With GW (G₀W₀@r²SCAN), we obtain for a neutral V_Ga center (site 1 of 4) in Ga4InN5 [Cm, #8] (periodic cell with 30 atoms) a computed width of the largest electronic gap close to EF of 0.730 eV. Measurements on In0.20Ga0.80N (alloy, P63mc) find a band gap of 2.4 eV (film, 298 K, n-type, corrected for Fermi energy using interpolated electron mass, resonant Raman scattering).
Calculations on bismuth monobromide [P-1, #2] with HISS yield a computed width of the largest electronic gap close to EF of 1.150 eV and a computed ε(lowest unoccupied) − ε(highest occupied) of 1.150 eV. Experimentally, BiBr (C2/m) has a band gap of 0.22 eV (infrared absorption at room temperature).
With DSH, we obtain for a S_O center (site 1 of 3) in strontium orthostannate [P42/ncm, #138] (1 out of 16) a computed width of the largest electronic gap close to EF of 4.894 eV and a computed ε(lowest unoccupied) − ε(highest occupied) of 4.894 eV. Experiment gives undoped Sr2SnO4 (Cmce) an optical gap of 4.6 eV (roughly, at an unstated temperature, by optical absorption).
Calculations on Te substituting for In in In2Ge2O7 [I41/amd] (1 in 8) with DFT (PBEsol) yield a computed width of the largest electronic gap close to EF of 1.683 eV and a computed ε(lowest unoccupied) − ε(highest occupied) of 0.000 eV. In the lab, undoped In2Ge2O7 (C2/m) shows a band gap of 4.43 eV.
With rVV10, we obtain for I substituting for S (site 1 of 7) in Hf3ZrS7Se [P3m1] (1 in 28) a computed width of the largest electronic gap close to EF of 0.275 eV and a computed ε(lowest unoccupied) − ε(highest occupied) of 0.000 eV.
With HSE06+D3(BJ), we obtain for Cl2Mg2Te [R-3m, #166] a computed width of the largest electronic gap close to EF of 2.037 eV and a computed ε(lowest unoccupied) − ε(highest occupied) of 2.037 eV.
With HSE06 hybrid DFT, we obtain for a neutral H_i center in AtOTl3 [P63/mmc, #194] (periodic cell with 30 atoms) a computed width of the largest electronic gap close to EF of 0.995 eV, a computed ε(lowest unoccupied) − ε(highest occupied) of 0.995 eV, a net spin magnetization integrated over the cell of 1 Bohr magnetons and a highest spin moment of any atom of 0.559 Bohr magnetons.
Calculations on a Pb_Si center in pyrochlore indium disilicate (1 out of 8) with M06-SX yield a computed width of the largest electronic gap close to EF of 3.755 eV and a computed ε(lowest unoccupied) − ε(highest occupied) of 3.755 eV.
With vdW-DF3-opt2, we obtain for a Se_O center (site 5 of 5) in In2O5Zn2 [R3m, #160] (1 out of 20) a computed width of the largest electronic gap close to EF of 0.306 eV and a computed ε(lowest unoccupied) − ε(highest occupied) of 0.306 eV. When In2O5Zn2 (phase not stated) is measured, the band gap is 2.9 eV (3.6e+20 carriers per cm³).
Calculations on a neutral Al_i center in AlAsIn2Sb2 [I-4m2, #119] (periodic cell with 30 atoms) with HSE06 hybrid DFT yield a computed width of the largest electronic gap close to EF of 0.488 eV and a computed ε(lowest unoccupied) − ε(highest occupied) of 0.000 eV.
Calculations on an As_O center in AgCNO [P21/m, #11] (1 out of 8) with HSE06+D3(BJ) yield a computed width of the largest electronic gap close to EF of 1.018 eV, a computed ε(lowest unoccupied) − ε(highest occupied) of 0.630 eV, a net spin magnetization integrated over the cell of 1 Bohr magnetons and a highest spin moment of any atom of 0.132 Bohr magnetons.
Calculations on a neutral V_Sb center (site 1 of 2) in K2Sb2SeTe3 [P1, #1] (periodic cell with 32 atoms) with DFT (PBEsol) yield a computed width of the largest electronic gap close to EF of 0.499 eV and a computed ε(lowest unoccupied) − ε(highest occupied) of 0.000 eV.
With DD-PBE0, we obtain for a P_O center in Ba2OTe [P4/nmm, #129] (1 out of 8) a computed width of the largest electronic gap close to EF of 1.585 eV, a computed ε(lowest unoccupied) − ε(highest occupied) of 1.585 eV, a net spin magnetization integrated over the cell of 1 Bohr magnetons and a highest spin moment of any atom of 0.307 Bohr magnetons. Experimentally, undoped Ba2OTe (P4/nmm) has an optical gap of 3.0 eV (approximate value).
With HSE06 hybrid DFT, we obtain for a neutral Te_Zn center in CdS3TeZn3 [R3m, #160] (periodic cell with 32 atoms) a computed width of the largest electronic gap close to EF of 1.474 eV and a computed ε(lowest unoccupied) − ε(highest occupied) of 1.474 eV.
Calculations on US2O9 [P-1] with N12-SX yield a computed width of the largest electronic gap close to EF of 5.342 eV and a computed ε(lowest unoccupied) − ε(highest occupied) of 5.342 eV.
With PBEsol+D3(BJ), we obtain for CaAl2O4 [P21/m] a computed width of the largest electronic gap close to EF of 5.029 eV and a computed ε(lowest unoccupied) − ε(highest occupied) of 5.029 eV.
With optB88-vdW, we obtain for a neutral V_O center in rocksalt zinc oxide (periodic cell with 32 atoms) a computed width of the largest electronic gap close to EF of 1.353 eV and a computed ε(lowest unoccupied) − ε(highest occupied) of 1.353 eV. Measurements on undoped ZnO (P63mc) find a band gap of 3.44 eV (0 K, direct).
Calculations on a Sn_Sc center (site 2 of 2) in cubic scandium oxide [Ia-3, #206] (1 out of 16) with HSE06 hybrid DFT yield a computed width of the largest electronic gap close to EF of 3.767 eV, a computed ε(lowest unoccupied) − ε(highest occupied) of 1.111 eV, a net spin magnetization integrated over the cell of 1 Bohr magnetons and a highest spin moment of any atom of 0.234 Bohr magnetons. As measured, undoped Sc2O3 (bixbyite, Ia-3) has a band gap of 6.3 eV.
With GW (G₀W₀@r²SCAN), we obtain for B2Ba2ClO6Y [P21/m, #11] a computed width of the largest electronic gap close to EF of 6.087 eV and a computed ε(lowest unoccupied) − ε(highest occupied) of 6.087 eV.
Calculations on CdHgS6Zn4 [P3m1, #156] with r2SCAN meta-GGA yield a computed width of the largest electronic gap close to EF of 1.338 eV and a computed ε(lowest unoccupied) − ε(highest occupied) of 1.338 eV.
With M06-SX, we obtain for barium titanate [Amm2, #38] a computed width of the largest electronic gap close to EF of 4.192 eV and a computed ε(lowest unoccupied) − ε(highest occupied) of 4.192 eV. In the lab, BaTiO3 (perovskite, P4mm) shows a band gap of 3.3 eV (approximate).
Calculations on Cd substituting for Al in AlVO4 [F-43m] (1 in 8) with vdW-DF yield a computed width of the largest electronic gap close to EF of 3.401 eV and a computed ε(lowest unoccupied) − ε(highest occupied) of 0.000 eV.
Calculations on CdI2-type silicon disulfide [P-3m1, #164] with vdW-DF-cx yield a computed width of the largest electronic gap close to EF of 1.371 eV and a computed ε(lowest unoccupied) − ε(highest occupied) of 1.371 eV.
With HSE06 hybrid DFT, we obtain for chalcopyrite magnesium silicon phosphide a computed width of the largest electronic gap close to EF of 2.004 eV and a computed ε(lowest unoccupied) − ε(highest occupied) of 2.004 eV. Measurements on it find a band gap of 2.03 eV (chalcopyrite, 298 K, pseudodirect, E perpendicular to c, photoconductivity).
Calculations on Cu6TaTe8V [P-4m2, #115] with HSE06 hybrid DFT yield a computed width of the largest electronic gap close to EF of 1.361 eV and a computed ε(lowest unoccupied) − ε(highest occupied) of 1.361 eV.
Calculations on Sb substituting for Mg in MgSc2MoO6 [R3] (1 in 4) with HSE06 hybrid DFT (remark: doubtful) yield a computed width of the largest electronic gap close to EF of 1.439 eV.
Calculations on a neutral V_F center (site 2 of 3) in CuF6Ge [P-1, #2] (periodic cell with 32 atoms) with SOGGA11 yield a computed width of the largest electronic gap close to EF of 2.655 eV and a computed ε(lowest unoccupied) − ε(highest occupied) of 0.000 eV.
With DD-RSH-CAM, we obtain for Cs2MnCl4 [C2/m] a computed width of the largest electronic gap close to EF of 7.534 eV, a computed ε(lowest unoccupied) − ε(highest occupied) of 7.534 eV and a highest spin moment of any atom of 4.665 Bohr magnetons. In the lab, Cs2MnCl4 (α (low-temperature, K2NiF4 type), I4/mmm) shows an ordered moment of 4.9 μB (for Mn, 4.2 K, neutron diffraction).
Calculations on Ba4O12PbSn3 [Im-3m, #229] with r²SCANh (remark: doubtful) yield a computed width of the largest electronic gap close to EF of 1.466 eV.
Calculations on Bi substituting for Sn in CdGa2SnO6 [C2/c] (1 in 4) with r2SCAN meta-GGA yield a computed width of the largest electronic gap close to EF of 0.889 eV and a computed ε(lowest unoccupied) − ε(highest occupied) of 0.067 eV.
Calculations on a K_Sr center (8-fold site) in beta-strontium orthosilicate [P21/c, #14] (1 out of 8) with DD-r²SCANH yield a computed width of the largest electronic gap close to EF of 4.633 eV, a computed ε(lowest unoccupied) − ε(highest occupied) of 2.924 eV, a net spin magnetization integrated over the cell of 1 Bohr magnetons and a highest spin moment of any atom of 0.542 Bohr magnetons.
Calculations on Sr2ScRuO6 [C2/m] with B3LYP (remark: not the ground state) yield a computed width of the largest electronic gap close to EF of 2.079 eV, a computed ε(lowest unoccupied) − ε(highest occupied) of 2.079 eV and a highest spin moment of any atom of 1.808 Bohr magnetons. Experiment gives Sr2ScRuO6 (P21/c) an ordered moment of 1.97 μB (for Ru, 3 K, neutron powder diffraction).